Calculated properties

At the DFT-LDA level, Cd3S2Te (P3m1) shows a ΔHf of -0.53 eV/atom.
At the r2SCAN meta-GGA level, NaCl-type LiBr (at 0.5 GPa) (remark: doubtful) shows a harmonic average of the effective mass of holes over crystal directions of 0.904 m₀.
In the lab, unstrained BaF2 (cubic fluorite, Fm-3m) shows a band gap of 11.0 eV. According to rSCAN, cubic BaF2 (+0.8% strain applied along the [111] axis) has a theoretical band gap of 7.22 eV.
At the DFT (PBE) level, Cs3BiSbBr9 (P3m1) (+2.4% uniaxial strain along [1-100]) shows a CBM effective mass of 0.46 m₀.
At the LDA+SOC level, a 2D sheet of W2MoSe6 shows a theoretical band gap of 1.36 eV.
At the MEAM (force field) level, Ni6CoFe (P4/mmm) shows a shear modulus (VRH average) of 91.54 GPa, a polycrystalline Young's modulus (Hill) of 236.6 GPa, an elastic tensor component C11 of 271.5 GPa, an elastic tensor component C12 of 150.5 GPa, an elastic tensor component C13 of 147.3 GPa and an elastic tensor component C33 of 276.4 GPa.
At the r2SCAN+D3(BJ) level, orthorhombic SiP2 (Pbam) (under +1.5% shear between [010] and [001]) shows a harmonic average of the effective mass of holes over crystal directions of 0.699 m₀, an elastic strain energy of 0.129 meV per atom and a τ_shear of 0.086 GPa.
According to AM05, V2CuAuS4 (P-6m2) (remark: doubtful: it includes the strain energy of another functional's geometry) has a ΔHf of -0.58 eV/atom.
At the SevenNet-0 (machine-learned potential) level, CaZr4O8 (R-3m) shows an elastic tensor component C44 of 15.80 GPa, a VRH Poisson's ratio of 0.303, a longitudinal sound velocity vl (polycrystalline) of 4.787 km s⁻¹, a speed of sound (shear waves, polycrystal) of 2.546 km s⁻¹ and a θD from elastic constants of 339.0 K.
At the PET-OMat-S (machine-learned potential) level, LaOCl (P4/nmm) shows a bulk modulus of 68 GPa.
In the lab, WSi2 (I4/mmm) shows a highest zone-centre phonon of 450 cm⁻¹ (film, Raman scattering). According to PET-OMat-S (machine-learned potential), tetragonal WSi2 (I4/mmm) (-1.5% biaxial strain in the (001) plane, other dimensions held) (remark: without LO-TO splitting) has a highest optical phonon frequency at Γ of 439 cm⁻¹.
According to PBE0, ZnBa3P2S (P4/mmm) (at 1 GPa) has a theoretical band gap of 1.56 eV.
According to HSE06 hybrid DFT, a 2D sheet of Si3H (ε_biax = -1% in plane) has an E_vac − E_VBM of 4.90 eV.
According to DFT (PBEsol), TaZrGe2 (Pmm2) (-1.6% strain applied along the [010] axis) has a maximum first-shell bond length around tantalum of 3.117 Å and a ⟨ε⊥⟩ of 0.630 %.
At the MACE-MPA-0 (machine-learned potential) level, Co11Ru (Pmm2) shows a bulk modulus of 204 GPa.
At the r2SCAN meta-GGA level, Ni3Cu3Sn2 (Pm) shows an average DOS within approximately ±0.2 eV of the Fermi level of 0.453 states/eV per atom.
According to AM05, AuLuGe (P63mc) (+0.75% strain applied along the [11-20] axis) (remark: doubtful) has an average DOS within approximately ±0.2 eV of the Fermi level of 0.144 states/eV per atom.
Measurements on unstrained MgSiO3 (Pbca) find an electronic permittivity of 2.69 (along b, 60 K, polarised infrared reflectance). Measurements on unstrained MgSiO3 (enstatite (orthorhombic)) find a refractive index of 1.65 (at 589 nm, single value). Measurements on unstrained MgSiO3 (enstatite, Pbca) find a size of the birefringence of 0.009 (single crystal, at 589 nm, natural mineral, gamma minus alpha). At the DFT (PBE) level, LiNbO3-type MgSiO3 ([0001] axis strained by +3%, remaining dimensions unchanged) shows a lowest zone-center optical phonon frequency (negative if imaginary) of 269.7 cm⁻¹, an orientationally averaged electronic relative permittivity εr,∞ of 3.421, a zero-frequency electronic refractive index (directional average) of 1.849 and an extraordinary minus ordinary refractive index of 0.032.
According to DFT (PBE), Ge5Si (P3m1) (biaxial ε∥ = +1.5%, (11-20) plane) (remark: without LO-TO splitting) has a highest optical phonon frequency at Γ of 369 cm⁻¹.
At the PET-OMAD-S+D3(BJ) (machine-learned potential) level, ZnSiN2 (R3m) (at 9 GPa) shows a V/N of 9.8 Å3/atom.
According to MS2, Ga6SbAs5 (P3m1) (biaxial ε∥ = +4.5%, (11-20) plane) has a V/N of 25.5 Å3/atom.
According to PET-OMat-S (machine-learned potential), Ti2NbHfO8 (P422) (remark: without LO-TO splitting) has a highest optical phonon frequency at Γ of 693 cm⁻¹.
At the DFT (PBE) level, AlBi3N4 (P-43m) shows an average DOS within approximately ±0.2 eV of the Fermi level of 0.365 states/eV per atom.
When SiO2 (phase not stated) is measured, the band gap is 9.1 eV (298 K). At the DFT (PBEsol) level, SiO2 (Ima2) shows a theoretical band gap of 5.70 eV.
As measured, Co (Fm-3m) has a C12 of 160 GPa (298 K), a C44 of 92 GPa (298 K) and a Poisson's ratio of 0.337 (β (fcc), 298 K). As measured, Co (P63/mmc) has a longitudinal speed of sound of 5.73 km/s (polycrystal) and a transverse speed of sound of 3.1 km/s (293 K). As measured, Co (cubic close-packed (fcc), nanocrystalline, Fm-3m) has an ordered moment of 1.8 μB (film, 21.6 nm, for Co, 300 K, SQUID magnetometry). According to PBE+rVV10L, beta-Co has an elastic tensor component C12 of 178.0 GPa, an elastic tensor component C44 of 150.2 GPa, a maximum spin magnetic moment on a single atom of 1.680 μ_B, a VRH Poisson's ratio of 0.292, a longitudinal sound velocity vl (polycrystalline) of 6.320 km s⁻¹ and a speed of sound (shear waves, polycrystal) of 3.426 km s⁻¹.
Experimentally, unstrained Ge2As2Te5 (trigonal, P-3m1) has a = 4.084, c = 17.01 Å and a density of 6.3 g/cm³ (X-ray density). At the rev-vdW-DF2 level, Ge2As2Te5 (P-3m1) (+0.8% biaxial strain in the (0001) plane) shows an a of 4.182 Å, a lattice constant c of 16.53 Å, a theoretical density of 6.187 g cm⁻³, an average nearest-neighbour interatomic distance of 2.925 Å, a minimum first-shell coordination distance d_min of As of 2.866 Å and a maximum first-shell bond length around arsenic of 3.036 Å.
At the DFT (PBE) level, ZrCa3CAs2 (P-6m2) (remark: doubtful) shows an average DOS within approximately ±0.2 eV of the Fermi level of 0.407 states/eV per atom.
At the PBE+U level, Mn3KRb2F9 (P63/mmc) shows a net spin moment of 0.00 Bohr magnetons per atom.
According to DFT (PBE), Ti2N2O (Cmc21) (remark: doubtful) has a harmonic average of the effective mass of holes over crystal directions of 2.021 m₀.
At the DFT (PBEsol) level, ordered Sn0.5Ge0.5S (R-3m) shows a ΔHf of -0.35 eV/atom.
According to SevenNet-0 (machine-learned potential), Zn2MgO3 (C222) has a ΔE vs. I-4m2 order of 1.115 meV per atom.
At the GFN1-xTB (tight binding) level, CdPb4Se5 (I4/mmm) shows a shear modulus (VRH average) of 30.21 GPa, a polycrystalline Young's modulus (Hill) of 79.94 GPa, an elastic tensor component C11 of 133.8 GPa, an elastic tensor component C12 of 101.7 GPa, an elastic tensor component C13 of 26.07 GPa and an elastic tensor component C33 of 122.2 GPa.